Calculated properties

Pt4GeSi3 (Pm) (+1% biaxial strain in the (010) plane, other dimensions held) was studied in PBEsol, where its calculated band gap equals 0.0 eV. baddeleyite (ZrO₂) ((001)-plane biaxial strain: +0.75%) was studied in HSE06@PBE, where its calculated band gap equals 5.6 eV. As measured, unstrained ZrO2 (P21/c) has a band gap of 5.5 eV. trigonal kalsilite (KAlSiO₄) ((0001)-plane biaxial strain: -3%) was studied in HSE06@PBE, where its calculated band gap equals 6.5 eV. Within PBEsol, Ru3Co (R-3m) (on the lattice of Ru3Rh) is found to have a calculated band gap of 0.0 eV.